{"formula": "ScLiSeTe", "sg": "P3m1", "xc": "r²SCAN", "lattice constant a [Å]": 4.086, "lattice constant c [Å]": 7.091, "density [g/cm³]": 4.187, "mean distance to the nearest neighbour [Å]": 2.617}
{"formula": "Pt₅S₃Se₅Te₂", "sg": "P3m1", "case": "under 4 GPa", "xc": "r²SCAN+D3(BJ)", "lattice constant a [Å]": 3.728, "lattice constant c [Å]": 24.01, "density [g/cm³]": 9.892, "mean distance to the nearest neighbour [Å]": 2.493, "shortest distance from S to its first shell of neighbours [Å]": 2.434, "longest distance from S to its first shell of neighbours [Å]": 2.436}
{"formula": "Pt₂Nb", "sg": "P6/mmm", "case": "under 12 GPa", "xc": "r²SCAN", "lattice constant a [Å]": 4.457, "lattice constant c [Å]": 2.686, "density [g/cm³]": 17.36, "mean distance to the nearest neighbour [Å]": 2.611, "mean distance from the Pt site to its 11 nearest neighbours [Å]": 2.773}
{"formula": "GaInMg₄Sb₂N₈", "sg": "Pm", "xc": "r²SCAN", "lattice constant a [Å]": 5.408, "lattice constant b [Å]": 6.697, "lattice constant c [Å]": 5.911, "density [g/cm³]": 4.944, "mean distance to the nearest neighbour [Å]": 2.014, "β of the conventional cell [°]": 90.05}
{"formula": "RbBrF2", "sg": "R-3m", "xc": "PBEsol", "lattice constant a [Å]": 4.566, "lattice constant c [Å]": 17.94, "density [g/cm³]": 3.129, "mean distance to the nearest neighbour [Å]": 2.188, "mean distance from Rb to its 6 nearest neighbours [Å]": 2.824}
{"formula": "RbLiZnS2", "sg": "C2/c", "xc": "r²SCAN", "lattice constant a [Å]": 7.535, "lattice constant b [Å]": 11.17, "lattice constant c [Å]": 6.327, "density [g/cm³]": 3.301, "mean distance to the nearest neighbour [Å]": 2.582, "β of the conventional cell [°]": 123.0}
{"formula": "CuBC₄N₄", "sg": "P4̄3m", "xc": "r²SCAN", "lattice constant a [Å]": 5.386, "density [g/cm³]": 1.897, "mean distance to the nearest neighbour [Å]": 1.273, "shortest distance from B to its first shell of neighbours [Å]": 1.583, "longest distance from B to its first shell of neighbours [Å]": 1.583, "expt.": "a = 5.431 Å (X-ray diffraction), density = 1.849 g/cm³ (from X-ray cell)"}
{"formula": "BeLiSb", "sg": "P6₃mc", "xc": "r²SCAN", "lattice constant a [Å]": 4.170, "lattice constant c [Å]": 6.779, "density [g/cm³]": 4.480, "mean distance to the nearest neighbour [Å]": 2.563, "expt.": "a = 4.15, c = 6.74 Å (experimental value quoted from the ICSD)"}
{"formula": "In6N2P2SbAs", "sg": "P1", "xc": "r²SCAN", "lattice constant a [Å]": 6.973, "lattice constant b [Å]": 6.976, "lattice constant c [Å]": 7.052, "density [g/cm³]": 5.746, "mean distance to the nearest neighbour [Å]": 2.336}
{"formula": "GaMg₂Si", "sg": "Amm2", "xc": "r²SCAN", "lattice constant a [Å]": 3.917, "lattice constant b [Å]": 4.109, "lattice constant c [Å]": 9.531, "density [g/cm³]": 3.169, "mean distance to the nearest neighbour [Å]": 2.582}
{"formula": "perovskite KZnF3", "sg": "Pm-3m", "xc": "r²SCAN", "lattice constant a [Å]": 4.051, "density [g/cm³]": 4.034, "mean distance to the nearest neighbour [Å]": 2.193, "mean distance from K to its 12 nearest neighbours [Å]": 2.864, "expt.": "a = 4.06 Å (perovskite, cubic or pseudocubic cell), density = 4.024 g/cm³ (cubic perovskite, 295 K, X-ray density)"}
{"formula": "SnCu₂BeSeS₃", "sg": "P1", "xc": "HSE06", "lattice constant a [Å]": 5.396, "lattice constant b [Å]": 5.424, "lattice constant c [Å]": 6.500, "density [g/cm³]": 4.619, "mean distance to the nearest neighbour [Å]": 2.224, "shortest distance from S to its first shell of neighbours [Å]": 2.115}
{"formula": "Cu2CdGeS2Se2", "sg": "Fmm2", "case": "-2.4% biaxial strain in the (001) plane", "xc": "HSE06", "lattice constant a [Å]": 7.768, "lattice constant b [Å]": 7.830, "lattice constant c [Å]": 11.21, "density [g/cm³]": 5.207, "mean distance to the nearest neighbour [Å]": 2.329, "shortest distance from S to its first shell of neighbours [Å]": 2.253}
{"formula": "SnGaZr₄C₂", "sg": "P6̄m2", "xc": "PBEsol", "lattice constant a [Å]": 3.321, "lattice constant c [Å]": 14.31, "density [g/cm³]": 7.013, "mean distance to the nearest neighbour [Å]": 2.469}
{"formula": "GaFe₃Si₂", "sg": "P6/mmm", "case": "-1.6% (0001) biaxial strain", "xc": "r²SCAN", "lattice constant a [Å]": 4.837, "lattice constant c [Å]": 3.895, "density [g/cm³]": 6.174, "mean distance to the nearest neighbour [Å]": 2.400, "shortest distance from Si to its first shell of neighbours [Å]": 2.396, "longest distance from Si to its first shell of neighbours [Å]": 2.396}
{"formula": "ordered Sn₀.₅Ge₂.₅C", "sg": "R3m", "case": "-0.75% (0001) biaxial strain", "xc": "r²SCAN", "lattice constant a [Å]": 3.705, "lattice constant c [Å]": 37.36, "density [g/cm³]": 5.674, "mean distance to the nearest neighbour [Å]": 2.125, "shortest distance from C to its first shell of neighbours [Å]": 1.540, "longest distance from C to its first shell of neighbours [Å]": 1.540}
{"formula": "Zr₂P₂O", "sg": "C2/m", "case": "-3% (100) biaxial strain", "xc": "r²SCAN", "lattice constant a [Å]": 11.68, "lattice constant b [Å]": 5.078, "lattice constant c [Å]": 6.896, "density [g/cm³]": 4.763, "mean distance to the nearest neighbour [Å]": 2.251, "shortest distance from O to its first shell of neighbours [Å]": 2.038}
{"formula": "ZnCd₃S₃Se", "sg": "P3m1", "xc": "r²SCAN", "lattice constant a [Å]": 4.103, "lattice constant c [Å]": 13.56, "density [g/cm³]": 4.854, "mean distance to the nearest neighbour [Å]": 2.482}
{"formula": "CaAuF5", "sg": "P-1", "case": "-0.5% biaxial strain in the (001) plane", "xc": "r²SCAN", "lattice constant a [Å]": 4.268, "lattice constant c [Å]": 5.972, "density [g/cm³]": 4.675, "mean distance to the nearest neighbour [Å]": 1.987, "shortest distance from F to its first shell of neighbours [Å]": 1.924, "longest distance from F to its first shell of neighbours [Å]": 2.134}
{"formula": "CClF₃", "sg": "Cmc2₁", "case": "under 8 GPa", "xc": "HSE06+D3", "lattice constant a [Å]": 6.349, "lattice constant b [Å]": 8.763, "lattice constant c [Å]": 4.247, "density [g/cm³]": 2.936, "mean distance to the nearest neighbour [Å]": 1.406, "shortest distance from F to its first shell of neighbours [Å]": 1.329}
{"formula": "L10 IrNb", "xc": "r²SCAN", "lattice constant a [Å]": 2.861, "lattice constant c [Å]": 3.871, "density [g/cm³]": 14.94, "mean distance to the nearest neighbour [Å]": 2.800, "shortest distance from Nb to its first shell of neighbours [Å]": 2.800, "longest distance from Nb to its first shell of neighbours [Å]": 2.861, "expt.": "a = 2.85, c = 3.861 Å (diffraction), density = 15.2 g/cm³ (L1_0)"}
{"formula": "VLiF₆", "sg": "C2/m", "xc": "r²SCAN", "remark": "doubtful: two programs disagree under PBEsol", "lattice constant a [Å]": 8.963, "lattice constant c [Å]": 5.159}
{"formula": "PdAuIn2", "sg": "P4/mmm", "case": "at 10 GPa", "xc": "r²SCAN", "lattice constant a [Å]": 3.255, "lattice constant c [Å]": 6.545, "density [g/cm³]": 12.76, "mean distance to the nearest neighbour [Å]": 2.803}
{"formula": "Pb3CdS2Se2", "sg": "R3m", "case": "-1.5% uniaxial strain along [11-20]", "xc": "HSE06", "lattice constant a [Å]": 4.207, "lattice constant c [Å]": 41.38, "density [g/cm³]": 7.592, "mean distance to the nearest neighbour [Å]": 2.914, "shortest distance from Pb to its first shell of neighbours [Å]": 2.940, "longest distance from Pb to its first shell of neighbours [Å]": 3.073}
{"formula": "TiSTe", "sg": "P6̄m2", "xc": "rVV10", "lattice constant a [Å]": 3.521, "lattice constant c [Å]": 13.11, "density [g/cm³]": 4.899, "mean distance to the nearest neighbour [Å]": 2.651}
{"formula": "GaIn₅P₅As", "sg": "P3m1", "case": "+2% (112̄0) biaxial strain", "xc": "r²SCAN", "lattice constant a [Å]": 4.197, "lattice constant c [Å]": 20.77, "density [g/cm³]": 4.655, "mean distance to the nearest neighbour [Å]": 2.533, "shortest distance from As to its first shell of neighbours [Å]": 2.605, "longest distance from As to its first shell of neighbours [Å]": 2.668}
{"formula": "rhombohedral TiBaO₃", "case": "under 10 GPa", "xc": "r²SCAN", "lattice constant a [Å]": 5.561, "lattice constant c [Å]": 6.811, "density [g/cm³]": 6.369, "mean distance to the nearest neighbour [Å]": 2.129, "longest distance from Ti to its first shell of neighbours [Å]": 1.966, "change in volume [%]": -6.424, "expt.": "TiBaO3 (R3m) at ambient pressure: a = 5.655, c = 6.955 Å (diffraction); TiBaO3 (perovskite, P4mm) at ambient pressure: density = 6 g/cm³ (approximate)"}
{"formula": "Al₃InP₃Sb", "sg": "Pmm2", "case": "-1.5% (001) biaxial strain", "xc": "HSE06", "lattice constant a [Å]": 4.003, "lattice constant b [Å]": 4.004, "lattice constant c [Å]": 11.67, "density [g/cm³]": 3.644, "mean distance to the nearest neighbour [Å]": 2.435, "shortest distance from Sb to its first shell of neighbours [Å]": 2.596}
{"formula": "HgHf₅", "sg": "P4/mmm", "xc": "r²SCAN", "lattice constant a [Å]": 3.170, "lattice constant c [Å]": 13.10, "density [g/cm³]": 13.79, "mean distance to the nearest neighbour [Å]": 3.113}
{"formula": "Ga3AlPN3", "sg": "Pm", "xc": "r²SCAN", "lattice constant a [Å]": 5.426, "lattice constant b [Å]": 3.321, "lattice constant c [Å]": 5.804, "density [g/cm³]": 4.908, "mean distance to the nearest neighbour [Å]": 1.993, "β of the conventional cell [°]": 90.39}
{"formula": "SnIn₂AgAu₂", "sg": "P4̄m2", "case": "-0.75% (001) biaxial strain", "xc": "r²SCAN", "lattice constant a [Å]": 4.608, "lattice constant c [Å]": 6.520, "density [g/cm³]": 10.20, "mean distance to the nearest neighbour [Å]": 2.821, "shortest distance from Sn to its first shell of neighbours [Å]": 2.817, "longest distance from Sn to its first shell of neighbours [Å]": 2.817}
{"formula": "AlB2-type MgB₂", "xc": "r²SCAN", "lattice constant a [Å]": 3.069, "lattice constant c [Å]": 3.497, "density [g/cm³]": 2.673, "mean distance to the nearest neighbour [Å]": 2.011, "mean distance from Mg to its 12 nearest neighbours [Å]": 2.490, "expt.": "a = 3.087, c = 3.521 Å (polycrystal, 298 K, sintered 660 C 12 h then 1100 C 0.5 h, XRD Rietveld refinement), density = 2.57 g/cm³ (hexagonal, 298 K)"}